Comparing methods with experiment: lattice constant c

hexagonal close-packed Sr
- calculated, r2SCAN meta-GGA: 7.168 Å
- calculated, DFT (PBEsol): 6.912 Å
- calculated, DFT (PBE): 7.068 Å
- lab: 7.06 Å (hcp, higher-temperature allotrope)
- lab: 7.05 Å (β, hcp, high-temperature phase, stable above 486 K)

K2PdC2 (P-3m1)
- calculated, r2SCAN meta-GGA: 5.26 Å
- calculated, DFT (PBEsol): 5.226 Å
- calculated, HSE06 hybrid DFT: 5.274 Å
- calculated, DFT (PBE): 5.285 Å
- calculated, DFT-LDA: 5.187 Å
- lab: 5.287 Å (295 K, synchrotron powder diffraction)

Gd3CuSiS7 (P63)
- calculated, PBE+U: 5.734 Å
- lab: 5.67 Å (hexagonal)

YNi2P2 (I4/mmm)
- calculated, DFT (PBEsol): 9.305 Å
- calculated, DFT (PBE): 9.403 Å
- lab: 9.332 Å (powder)